Calculated properties

M'-YTaO4, (100) biaxial strain, ε_∥ = +2%, ε_⊥ = 0 by CAM-B3LYP → theoretical direct band gap 9.234 eV [expt.: unstrained YTaO4 (C2/c): band gap = 5.0 eV (transmittance)]
Cs3 O2 S2 Ta1 [Imm2] by DSH → theoretical direct band gap 5.650 eV